Simulation summary

beta-copper tetraiodomercurate, uniaxial strain ε = +3% along [001] / hybrid DFT (HSE06) / volume per atom 34.7 A^3/atom [experimental value: unstrained Cu2HgI4 (I-42m): volume = 32.45 Å³/atom (diffraction)]